Computed values

In experiments on HgTe (F-43m), the formation enthalpy is -7.6 kcal/mol (298 K). When zinc-blende HgTe is calculated with PBEsol, the E_f is -0.15 eV atom⁻¹.

In the lab, Cd0.5Zn0.5S0.5Se0.5 (wurtzite, P63mc) shows a band gap of 2.43 eV (film, 300 K, optical transmission). When CdZnSSe (space group #25) is calculated with GW (G0W0 from PBE), the computed minimum direct energy gap is 1.620 eV.

When TaZrSe2 (space group #187) is calculated with SevenNet-0 (machine-learned potential), the single-crystal elastic constant C44 is 14.36 GPa, the ν (Hill average) is 0.340, the aggregate compressional wave velocity V_P is 3.865 km s⁻¹, the transverse sound velocity v_t of the polycrystalline aggregate is 1.903 km s⁻¹ and the Θ_D (elastic) is 224.7 K.

When Hf2Zr3CN4 (space group #166) is calculated with rSCAN, the DOS within ~0.2 eV of E_F is 0.289 states/eV per atom.

In the lab, Ag2Te (orthorhombic) shows a density of 8.4 g/cm³ (298 K). We ran PBEsol on Ag2Te (space group #139) and found that its unit cell dimension a is 4.807 Å, its unit-cell edge length c is 6.200 Å, its ρ is 7.958 g/cc and its mean distance to the closest neighbouring atom is 2.860 Å.

When CaHfH6 (space group #12) is calculated with LDA, the E_f is -0.56 eV atom⁻¹.

As measured, SiS2 (bulk chain structure of edge-sharing tetrahedra, Ibam) has a highest zone-centre phonon of 630 cm⁻¹ (Raman). When tetragonal SiS2 is calculated with MACE-MPA-0+D3(BJ) (machine-learned potential) (remark: without LO-TO splitting), the highest optical phonon frequency at Γ is 482 cm^-1.

Experiment gives Ge (Fd-3m) a volume of 22.64 Å³/atom (298 K, diffraction). We ran LDA on Ge and found that its mean atomic volume is 21.8 Å³/atom.

When Sn2GeSi (space group P3m1) (+1.5% biaxial strain in the (0001) plane, other dimensions held) is calculated with LDA, the E_strain is 5.675 meV/atom and the average of the two in-plane principal stresses (tension taken as positive) is 2.184 GPa.

When monoclinic MnSb2S4 (space group C2/m) (+1.5% biaxial strain in the (001) plane, other dimensions held) is calculated with rev-vdW-DF2, the largest single-site spin moment (m_max) is 4.216 μ_B, the E_strain is 3.065 meV/atom and the average of the two in-plane principal stresses (tension taken as positive) is 1.495 GPa.

We ran GFN1-xTB (tight binding) on ordered AlP0.25As0.75 (space group #121) (remark: without LO-TO splitting) and found that its highest optical phonon frequency at Γ is 396 cm^-1.

We ran PBEsol on GaAl2PAs2 (space group #156) (+1% uniaxial strain along [0001]) and found that its lowest zone-centre optic mode frequency (negative when imaginary) is 61.79 cm^-1.

We ran r²SCAN on bcc Cu and found that its DOS within ~0.2 eV of E_F is 0.295 states/eV per atom, its ⟨v_F⟩ is 11.28 10⁵ m/s and its energy relative to fcc is 31.23 meV/atom.

When InAl2Sb3 (space group #156) is calculated with PBE, the E_f is -0.14 eV atom⁻¹.

When a 2D slab of Mo2Ta2Se3Te5 (on the lattice of Mo2V2Se3Te5) is calculated with r²SCAN (remark: doubtful), the WF is 4.73 eV.

We ran PBE on CsKPtF6 (space group #216) (+3% uniaxial strain along [111]) and found that its E_strain is -0.162 meV/atom and its uniaxial stress (+ tensile, − compressive) is -0.033 GPa.

We ran PBEsol on SbS2 (space group #15) and found that its mean atomic volume is 23.2 Å³/atom.

Experimentally, KCr3O8 (C2/m) has a = 8.572, b = 5.463, c = 7.623 Å (X-ray powder diffraction, on the paper's own axes). We ran PBE on KCr3O8 (space group C2/m) (no spin) and found that its unit cell dimension a is 8.988 Å, its cell length b is 5.427 Å, its unit-cell edge length c is 7.743 Å, its ρ is 2.844 g/cc and its mean distance to the closest neighbouring atom is 1.787 Å.

We ran optB88-vdW on a 2D slab of Sb2S3 (+1.5% biaxial strain in its plane) and found that its average electron effective mass is 0.22 m₀.

When TiPt2Se6 (space group P-3m1) is calculated with LDA, the DOS within ~0.2 eV of E_F is 0.263 states/eV per atom.

When ordered In0.125Al0.875N (space group #156) (on the lattice of GaAl7N8) is calculated with HSE06@PBE, the computed band gap is 2.62 eV.

When ordered Ge2.5Si0.5N4 (space group #216) (+1.5% uniaxial strain along [111]) is calculated with PBE+D3(BJ), the average electron effective mass is 0.37 m₀.

When forsterite (Mg2SiO4) (space group Pnma) is calculated with r²SCAN, the harmonic mean of the directional hole effective masses is 2.144 m₀.

We ran PBEsol on Mn3Al (space group Fm-3m) (remark: not the ground state) and found that its net magnetic moment μ is 0.60 μB per atom.

We ran PBE on Ni4AlAs3 (space group #187) (-1% uniaxial strain along [0001]) and found that its DOS within ~0.2 eV of E_F is 0.547 states/eV per atom.

When Cd2BeS2Se (space group #156) is calculated with PBE, the single-crystal elastic constant C33 is 125.1 GPa, the single-crystal elastic constant C44 is 14.57 GPa, the ν (Hill average) is 0.390, the aggregate compressional wave velocity V_P is 4.006 km s⁻¹, the transverse sound velocity v_t of the polycrystalline aggregate is 1.700 km s⁻¹ and the Θ_D (elastic) is 200.8 K.

When CuMnP (space group #129) (-1.2% uniaxial strain along [100]) is calculated with PBE, the net magnetic moment μ is 0.00 μB per atom.

Experimentally, unstrained GeS (Pnma) has a volume of 20.48 Å³/atom (diffraction). We ran rev-vdW-DF2 on α-GeS (+3% biaxial strain in the (100) plane) and found that its mean atomic volume is 21.8 Å³/atom.

When ordered WS1.5Se0.5 (space group #164) is calculated with MACE-MPA-0+D3(BJ) (machine-learned potential), the configurational energy (P3m1 ordering taken as zero) is -0.050 meV/atom.

We ran PET-OMat-S (machine-learned potential) on ordered Ga0.75Al0.25N (space group #156) (+1% biaxial strain in the (0001) plane) and found that its mean atomic volume is 11.7 Å³/atom.

When BaZnOS (space group #63) is calculated with PBEsol+U, the computed minimum direct energy gap is 2.457 eV.

When ordered CuS0.5Se0.5 (space group #187) (at 6 GPa) is calculated with PBE, the mean atomic volume is 17.7 Å³/atom.